DFT results

compound	space group	system	measured	theory	remark	result
In₂AlAs₂Sb	P3m1	pressure: 2 GPa	-	DFT-r2SCAN	-	volume per atom 28 Å³/atom
InGa3S4	P3m1	on the lattice of InGa3Se4	-	PBE+D3	-	directionally averaged hole effective mass (harmonic mean) 0.549 m_0
HfZrTa₂Si₄	Pmmm	-	-	DFT-PBEsol	-	calculated band gap 0.0 eV
Hf₂Zr₂Si₃Ge	Pm	+1.2% isotropic strain within the (001) plane	-	PET-MAD-S 1.6 (machine-learned potential)	-	ΔE vs. the undeformed cell 3.757 meV atom⁻¹; average in-plane stress (tensile positive) 2.744 GPa
PbTiO3	Pm-3m	on the lattice of PbZrO3	-	DFT-PBEsol	doubtful	directionally averaged hole effective mass (harmonic mean) 1.697 m_0
SnSi2	I4/mmm	-	-	PW91	-	volume per atom 20 Å³/atom
AlNO₄	P3₁21	sheared by +1.5% between the [0001] and [1-100] axes	-	GLLB-SC	doubtful	directionally averaged hole effective mass (harmonic mean) 6.123 m_0
Li₃Au	Fm-3m	-	-	PW91	-	elastic stiffness c44 26.58 GPa; ν_VRH 0.366
Cd₂SeTe	P3m1	-	-	PBEsol+D3(BJ)	-	bulk elastic modulus 54 GPa
Al2O3	R3m	+0.8% uniaxial strain along [0001]	unstrained Al2O3 (R-3c): volume 8.53 Å³/atom (diffraction)	DFT (LDA)	-	volume per atom 9 Å³/atom
Sn₄GeSi₃	R3m	-1% isotropic strain within the (0001) plane	-	DFT-PBE	-	electronic DOS in a window of about ±0.2 eV centered on the Fermi energy 0.222 states/eV per atom
SnGeO₄	I-4	-	-	DFT-PBE	-	CBM effective mass 0.53 m_0
LiCoPO₄	I-4	-	-	DFT-PBE	doubtful: it includes the strain energy of another functional's geometry	E_form -1.9 eV atom⁻¹
CsLiBi₂O₆	R32	-	-	SevenNet-0+D3(BJ) (machine-learned potential)	-	E_form -1.1 eV atom⁻¹
Ge₂SbAsTe₅	P3m1	-	-	GW (G₀W₀@PBE)	doubtful: the step to a band edge, which was taken from another method's bands, may not hold here	calculated band gap 0.2 eV
Sr2CaO3	P-3m1	+2.4% biaxial strain in the (0001) plane, other dimensions held	-	HSEsol	-	calculated direct gap E_g,dir 4.880 eV
SrSnNb₂O₆	P4/mmm	-	-	DFT-PBEsol	-	electronic DOS in a window of about ±0.2 eV centered on the Fermi energy 0.305 states/eV per atom
Ga₄Al₄N₇As	Pm	+1.6% [100] uniaxial strain	-	DFT-PBE	-	longest N–neighbour distance in the first coordination sphere 2.049 Å; average transverse strain -0.368 %
HgZnSeTe	R3m	+2% uniaxial strain along [11-20], other dimensions held	-	DFT-PBE	without LO-TO splitting	maximum zone-center phonon frequency (no LO-TO splitting) 189 cm⁻¹
ZnSiN2	R3m	at 5 GPa	-	GW (G₀W₀@PBE)	-	calculated direct gap E_g,dir 2.209 eV
WAl	Cmmm	-	-	DFT-r2SCAN	-	lattice constant a 3.263 Å; b 4.361 Å; lattice parameter c 4.269 Å; ρ 11.52 g/cc; ⟨d_NN⟩ 2.687 Å
GeO	-	freestanding sheet	-	HSE06@PBE	-	calculated band gap 3.8 eV
MnTe	P63/mmc	+2.4% biaxial strain in the (0001) plane, other dimensions held	-	DFT-PBE	-	net magnetization 1.3 μB per atom
NaNiVF₆	P4₂nm	-	-	PBE+U	-	calculated band gap on the k-point mesh, which may exceed the true gap (0 if below 0.1 eV) 2.59 eV